1. PtMn (P4/mmm), +3% biaxial strain in the (100) plane: MS-PBEl (remark: doubtful: the run may have ended in a false, metastable or unconverged electronic or spin state) DOS within ~0.4 eV of EF 0.434 states/eV per atom
2. In4B2P5Sb (P3m1): AM05 (remark: doubtful) DOS within ~0.4 eV of EF 0.133 states/eV per atom
3. GdPdAl (Pnma): v2-sregTM DOS within ~0.4 eV of EF 0.563 states/eV per atom, spin polarization near the Fermi level 9.06 %, highest spin magnetic moment among all atomic sites 6.874 μB
4. Ta2NbW5 (Fmm2): SOGGA DOS within ~0.4 eV of EF 0.520 states/eV per atom, E − E(I4/mmm ordering) 6.665 meV atom⁻¹
5. CoAg2Cu3Sn6 (P3m1): SCAN DOS within ~0.4 eV of EF 0.406 states/eV per atom
6. HfMo2CrN4 (P3m1): MGGAC DOS within ~0.4 eV of EF 0.337 states/eV per atom, spin polarization near the Fermi level 4.28 %, highest spin magnetic moment among all atomic sites 2.624 μB
7. Ni3Sn2Sb (Cmcm): r2SCAN DOS within ~0.4 eV of EF 0.456 states/eV per atom
8. Pt2NiAgCo8 (P2/m), -2% uniaxial strain along [010]: r2SCAN DOS within ~0.4 eV of EF 0.708 states/eV per atom, spin polarization near the Fermi level -62.67 %, highest spin magnetic moment among all atomic sites 2.117 μB, strain-induced change in total energy 0.978 meV atom⁻¹, axial stress under uniaxial loading (tensile positive) -1.244 GPa
9. C8H6P2O2Te4 (P-1), at p = 1.5 GPa: optB86b-vdW DOS within ~0.4 eV of EF 0.109 states/eV per atom
10. AuSn (Immm): PBEsol DOS within ~0.4 eV of EF 0.467 states/eV per atom
11. MnCoPt6 (P4mm): r2SCAN DOS within ~0.4 eV of EF 0.771 states/eV per atom, highest spin magnetic moment among all atomic sites 4.016 μB
12. güggenite (MgCu2O3), +0.5% uniaxial strain parallel to [100]: r2SCAN (remark: doubtful: the average over energy may be far from the value at the Fermi level itself, and can even change the other way) DOS within ~0.4 eV of EF 0.351 states/eV per atom
13. D019 Fe3Ge (P63/mmc), spins parallel: mBEEF DOS within ~0.4 eV of EF 0.584 states/eV per atom, spin polarization near the Fermi level -20.39 %, highest spin magnetic moment among all atomic sites 2.475 μB [experimental value: Fe3Ge (hexagonal kagome, Mn3Sn type, P63/mmc): ordered moment = 2 μB (for Fe)]
14. YNi4B (P6/mmm), at 5 GPa: LDA DOS within ~0.4 eV of EF 0.555 states/eV per atom
15. ScCrB4 (Cmmm): LDA DOS within ~0.4 eV of EF 0.250 states/eV per atom
16. La3TiAl2O9 (P-3m1): EV93 DOS within ~0.4 eV of EF 0.349 states/eV per atom, spin polarization near the Fermi level 60.90 %, highest spin magnetic moment among all atomic sites 0.662 μB
17. Co2NiGa (P4/mmm), ferromagnetic alignment: LDA DOS within ~0.4 eV of EF 1.332 states/eV per atom, spin polarization near the Fermi level -52.50 %, highest spin magnetic moment among all atomic sites 1.212 μB
18. La4PS7 (P-4m2): r2SCAN DOS within ~0.4 eV of EF 0.163 states/eV per atom
19. Mg8Ag6AlIn (I4/mmm): HISS DOS within ~0.4 eV of EF 0.255 states/eV per atom
20. Zr4GaB (P4/mcc): v2-sregTM DOS within ~0.4 eV of EF 1.068 states/eV per atom
21. NbWS5 (P2_1/m): LDA DOS within ~0.4 eV of EF 0.169 states/eV per atom
22. Y6As5S (C2/m), (001)-plane biaxial strain: +2%: r2SCAN DOS within ~0.4 eV of EF 0.168 states/eV per atom, strain-induced change in total energy 9.141 meV atom⁻¹, average of the two in-plane principal stresses (tension taken as positive) 3.022 GPa
23. Ti2Pt3S3Se7 (P3m1), [11-20]–[1-100] shear strain: +3.6%: GFN1-xTB (tight binding) DOS within ~0.4 eV of EF 0.857 states/eV per atom
24. MgHfPtZn (P-42m): PBEsol DOS within ~0.4 eV of EF 0.390 states/eV per atom, maximum zone-centre vibrational frequency of the computational cell 284.8 cm^-1
25. Ti2MnFe (Fm-3m): LDA DOS within ~0.4 eV of EF 0.836 states/eV per atom, spin polarization near the Fermi level -9.21 %, highest spin magnetic moment among all atomic sites 0.173 μB
26. Ta2Sn2S7Se (P3m1): HSE06 DOS within ~0.4 eV of EF 0.239 states/eV per atom
27. BaRhSi (P213): PBEsol DOS within ~0.4 eV of EF 0.707 states/eV per atom
28. TiRuSi (Pnma), (001)-plane biaxial strain: -3%: r2SCAN+SOC DOS within ~0.4 eV of EF 0.447 states/eV per atom
29. SnPbC2 (P3m1): r2SCAN DOS within ~0.4 eV of EF 0.148 states/eV per atom
30. Co3Pt4Cu5 (P3m1), +0.75% uniaxial strain along [11-20]: HISS DOS within ~0.4 eV of EF 0.317 states/eV per atom, spin polarization near the Fermi level -2.29 %, highest spin magnetic moment among all atomic sites 2.001 μB
31. Fe5Ge3 (I4/mcm): WC DOS within ~0.4 eV of EF 0.901 states/eV per atom, spin polarization near the Fermi level -50.56 %, highest spin magnetic moment among all atomic sites 2.086 μB [experimental value: Fe5Ge3 (B8_2, P63/mmc): ordered moment = 1.3 μB (for Fe, 0 K, 2a site)]
32. AuAgGe4P4 (P2/c): LDA DOS within ~0.4 eV of EF 0.302 states/eV per atom